Computed values

IrSn3S (111) surface (C2/c) / r²SCAN+rVV10 / semilocal electron affinity 4.16 eV / semilocal ionisation energy 4.40 eV
Y3U2O10 (111) surface (C2/m) / DFT-r2SCAN / semilocal electron affinity 4.65 eV / semilocal ionisation energy 5.00 eV
GeAsSe (001) surface (Pnna) / r²SCAN+rVV10 / semilocal electron affinity 4.12 eV / semilocal ionisation energy 5.67 eV
KTaSBr4 (100) surface (C2) / r²SCAN+rVV10 / semilocal electron affinity 4.86 eV / semilocal ionisation energy 7.00 eV
TbAgTe2 (001) surface (P-421m) / r²SCAN+rVV10 (remark: 4f levels left out) / semilocal electron affinity 3.95 eV / semilocal ionisation energy 5.07 eV
AgInTe2 (I-42d), (110) surface / r²SCAN+rVV10 / semilocal electron affinity 4.47 eV / semilocal ionisation energy 5.15 eV
CsAlO2 (111) surface (Fd-3m) / r²SCAN+rVV10 / semilocal electron affinity -0.78 eV / semilocal ionisation energy 4.61 eV
In2Si2O7 (C2/m), (110) surface / r²SCAN+rVV10 / semilocal electron affinity 4.24 eV / semilocal ionisation energy 7.86 eV
YAsTe (101) surface (Pnma) / r²SCAN+rVV10 / semilocal electron affinity 3.88 eV / semilocal ionisation energy 4.23 eV
ScAl3N4 (Amm2), (100) surface / r²SCAN+rVV10 / semilocal electron affinity 1.93 eV / semilocal ionisation energy 5.28 eV
Ga2Te3 (010) surface (Cc) / r²SCAN+rVV10 / semilocal electron affinity 4.08 eV / semilocal ionisation energy 4.98 eV
YIn3N4 (Cm), (11-1) surface / r²SCAN+rVV10 (remark: from the mean of two faces 1.9 eV apart) / semilocal electron affinity 4.17 eV / semilocal ionisation energy 4.83 eV
Mg4TiN4 (10-1) surface (P-1) / DFT-r2SCAN / semilocal electron affinity 2.11 eV / semilocal ionisation energy 4.33 eV
Ba3SrMg2Si4O14 (Cm), (001) surface / DFT-r2SCAN / semilocal electron affinity -1.89 eV / semilocal ionisation energy 3.34 eV
half-Heusler HfNiSn (F-43m), (111) surface / r²SCAN+rVV10 (remark: from the mean of two faces 0.8 eV apart; about 0.5 eV more on a face of like energy) / semilocal electron affinity 3.64 eV / semilocal ionisation energy 4.15 eV
Ca4LuO(BO3)3 (010) surface (Cm) / DFT-r2SCAN (remark: from the mean of two faces 0.8 eV apart; a learned potential puts a cut that couldn't be used 0.33 J/m² lower) / semilocal electron affinity 1.12 eV / semilocal ionisation energy 6.24 eV
MgZn3Te4 (110) surface (P-43m) / r²SCAN+rVV10 / semilocal electron affinity 3.68 eV / semilocal ionisation energy 5.58 eV
zincblende BePo (110) surface / r²SCAN+rVV10 / semilocal electron affinity 2.97 eV / semilocal ionisation energy 4.85 eV
Y3ZrO6 (0001) surface (R-3) / r²SCAN+rVV10 (remark: about 0.4 eV less on a face of like energy; the crystal distorts in a learned potential) / semilocal electron affinity 3.06 eV / semilocal ionisation energy 3.22 eV
SrGeO3 (001) surface (P21/c) / r²SCAN+rVV10 (remark: about 0.4 eV more on a face of like energy) / semilocal electron affinity 2.84 eV / semilocal ionisation energy 6.86 eV
MgSbO2Cl (100) surface (P21/m) / r²SCAN+rVV10 / semilocal electron affinity 4.14 eV / semilocal ionisation energy 7.78 eV
zincblende BeTe (110) surface / DFT-r2SCAN / semilocal electron affinity 3.05 eV / semilocal ionisation energy 5.43 eV
Cs2HfO3 (110) surface (Cmcm) / r²SCAN+rVV10 / semilocal electron affinity -1.07 eV / semilocal ionisation energy 3.47 eV
AlGeSe (0001) surface (R-3m) / r²SCAN+rVV10 / semilocal electron affinity 3.48 eV / semilocal ionisation energy 4.56 eV
BeGeN2 (010) surface (Pna21) / DFT-r2SCAN / semilocal electron affinity 2.34 eV / semilocal ionisation energy 6.42 eV
Pb2IBrF2 (P4mm), (110) surface / r²SCAN+rVV10 / semilocal electron affinity 3.79 eV / semilocal ionisation energy 6.29 eV
Ge2SeS (Pmc21), (001) surface / r²SCAN+rVV10 (remark: from the mean of two unlike faces) / semilocal electron affinity 3.72 eV / semilocal ionisation energy 4.97 eV [experimental value: Ge2SeS (alloy, Pnma): ionisation energy 5.6 eV (XPS)]
monoclinic HfO2 (11-1) surface (P21/c) / DFT-r2SCAN / semilocal electron affinity 2.60 eV / semilocal ionisation energy 7.22 eV [experimental value: HfO2 (phase not stated): electron affinity 2.5 eV]
BiInSe (Pnma), (001) surface / r²SCAN+rVV10 / semilocal electron affinity 4.54 eV / semilocal ionisation energy 5.38 eV
Cu2Al2TeSe3 (001) surface (C2) / r²SCAN+rVV10 / semilocal electron affinity 3.87 eV / semilocal ionisation energy 5.25 eV
perovskite TmCrO3 (121) surface / r²SCAN+U+rVV10 (remark: about 0.3 eV less on a face of like energy; 4f levels left out) / semilocal electron affinity 3.05 eV / semilocal ionisation energy 6.08 eV
Ba2PdO3 (001) surface (Immm) / r²SCAN+rVV10 / semilocal electron affinity 2.11 eV / semilocal ionisation energy 2.39 eV